Calculated properties

formula; space group; system; functional; remark; result; measured
Sb2Se2S; -; ultrathin sheet; r2SCAN; doubtful; electron affinity 4.43 eV; -
Cd2Pb3Se5(010); C2/m; 6.0 Å thick film; r2SCAN; -; "mean distance to the nearest neighbour 2.769 Å; distance between the film's outermost nuclei 3.490 Å; shortest distance between two atoms 2.728 Å"; -
NbTaSc2O8(010); Cmmm; 3.5 Å thick film; r2SCAN+D3(BJ)-ATM; -; electron affinity 4.05 eV; -
HgCd4SSe4; R3m; -; PET-OMat-S (machine-learned potential); -; bulk modulus 45 GPa; -
In4AgNi; I422; -; SevenNet-0 (machine-learned potential); -; lowest optical phonon at the zone centre (negative if imaginary) 29.58 cm⁻¹; -
Na4ClF3; Pm-3m; -; r2SCANh; -; calculated band gap 7.19 eV; -
perovskite AlTi3C; -; neutral C vacancy defect, 40-atom host supercell; LAK; -; density of states within about 0.4 eV of the Fermi level 0.666 states/eV per atom; -
Ga5PN3As; Cm; -; PBE; -; volume 15.3 Å³/atom; -
epsilon-Ti2N; P42/mnm; neutral Ti vacancy, 24-atom cell; PBE; -; "mean outward shift of the defect site's first shell of neighbours 0.025 Å; largest shift of a host atom 0.111 Å"; -
Sn2S3Se; Cm; ultrathin sheet, 1-layer-thick film; LDA; -; calculated band gap 0.93 eV; -
Ta2O5(100); Cmmm; 9.7 Å thick film; PBEsol; -; calculated band gap 2.18 eV; Ta2O5 (phase not stated): band gap = 4.0 eV (n-type)
TiZrSi2; Pmn2_1; -; PET-OMAD-S (machine-learned potential); -; energy of formation -0.93 eV/atom; -
baddeleyite-type HfO2; -; Nb substitutional on Hf, 25% Nb doping; PBEsol; -; "net spin moment of the cell 1 μB; largest spin moment on one atom 0.656 μB"; -
SnMg2GeO6; R3; Al substitutional on Sn, 1 out of 4; PBEsol; -; "calculated widest gap near the Fermi level 2.961 eV; calculated gap between filled and empty levels 0.000 eV"; -
orthorhombic BaCl2(001); -; 9.4 Å thick film; PBEsol; -; surface energy 0.27 J/m2; -
A15 PbNb3; Pm-3n; -; MACE-MPA-0 (machine-learned potential); -; energy of formation 0.08 eV/atom; formation enthalpy = -41.6 kJ/mol (high-temperature direct synthesis calorimetry)
NiRu3(110); Cmc2_1; 13.5 Å thick film; PBE; -; surface energy 2.98 J/m2; -
CdO; F-43m; (110) surface, 9.0 Å film; PBEsol; -; calculated smallest direct gap 0.482 eV; bulk CdO (rock salt, Fm-3m): smallest direct gap = 2.3 eV
GaAl2In5Te8; C2; -; PET-OMat-S (machine-learned potential); -; volume 32.6 Å³/atom; -
AlGa2As2Sb(100); I-4m2; 6.3 Å thick film; PBE; -; electron affinity 4.72 eV; -
Al2ScInO6(001); P2_1/c; 7.7 Å thick film; vdW-DF-cx; doubtful: it includes the strain energy of another functional's geometry; surface energy 1.63 J/m2; -
R8 Ge; -; substitutional Si dopant (site 1 of 2), 1 out of 32; rSCAN; doubtful: it includes the strain energy of another functional's geometry; substitution energy 0.28 eV; -
La2CuO4; Cmce; neutral Cu vacancy, 28-atom cell; r2SCAN; doubtful; density of states within about 0.4 eV of the Fermi level 0.143 states/eV per atom; -
MoSiC2; P3m1; -; r2SCAN+rVV10; -; calculated band gap 0.00 eV; -